formula; symmetry; method; calculated band gap [eV]; measured
Rb2SiAs2; Ibam; hybrid DFT (HSE06); 1.7; -
LiYF4; I41/a; r2SCAN0; 11.7; band gap 10.0 eV (scheelite)
K3ReO2(CN)4; P-1; hybrid DFT (HSE06); 3.9; -
K2CaY2S5; R3m; hybrid DFT (HSE06); 2.4; -
SrCdSe2; R-3m, No. 166; r2SCANh; 2.5; -
ST12 Si; -; LAK; 1.7; Si (diamond-type): band gap 1.1 eV (indirect)
Na6AgO2Cl; P4/mmm, No. 123; DFT (PBEsol); 1.2; -
BiCoS3; Pnma, No. 62; hybrid DFT (HSE06); 0.9; -
RbSc(CN2)2; R-3m, No. 166; hybrid DFT (HSE06); 3.4; -
BaHfSe3; Pnma, No. 62; hybrid DFT (HSE06); 1.6; -
YSBr; Pmmn, No. 59; hybrid DFT (HSE06); 3.9; -
NiCo2S4; Imma, No. 74; DFT (PBEsol); 0.0; NiCo2S4 (spinel, Fd-3m): band gap 0 eV (metallic, no gap)
KCuSe; P6_3/mmc, No. 194; HSE06+D3; 1.6; -
Sc2O3; R-3c; hybrid DFT (HSE06); 6.0; Sc2O3 (Ia-3): band gap 5.7 eV
CuMnO2; C2/c; r2SCAN+U; 0.5; -
NH4HPI3; P-1; r2SCAN+D4; 1.6; -
Ni3Cu; R-3m, No. 166; DFT (r2SCAN); 0.0; -
Li2MgGeO4; C2221; hybrid DFT (HSE06); 5.7; Li2MgGeO4 (orthorhombic Pmn2_1, Pmn21): band gap 5.47 eV (powder, 300 K, diffuse reflectance spectroscopy)
ScTc2As; Cmcm, No. 63; DFT (r2SCAN); 0.0; -
1T-ZrS2; -; r2SCAN+D4; 1.2; band gap 1.68 eV (1T)
Ca2CuUO6; P2/m, No. 10; r2SCAN+U; 0.2; -
LaCI; C2/m, No. 12; hybrid DFT (HSE06); 0.0; band gap 0 eV (a metal, no gap)
Ag3Al2Te4I; I-4m2, No. 119; r2SCANh; 1.6; -
TaReS2I2; Imm2; r2SCAN+rVV10; 0.1; -
OsO2; P42/mnm; DFT (PBE); 0.0; -
PbPdF6; R-3; hybrid DFT (HSE06); 3.4; -
Ba2CeTa2N6; I4/mmm, No. 139; hybrid DFT (HSE06); 1.8; -
Na2Li3AuS3; Cccm, No. 66; DFT (r2SCAN); 2.9; -
ZnP2; Pna2_1, No. 33; HSEsol; 2.1; ZnP2 (P41212): band gap 2.22 eV (4.2 K, indirect absorption edge)
Tl2Zr(BO3)2; P63; r2SCAN+rVV10; 3.3; -
TlTaS3; Cmc2_1, No. 36; DFT (r2SCAN); 1.1; TlTaS3 (chain structure of edge-sharing double octahedra, Pnma): band gap 0.78 eV (powder, optical measurement)
HfCoGa; Pnma, No. 62; DFT (PBE); 0.0; -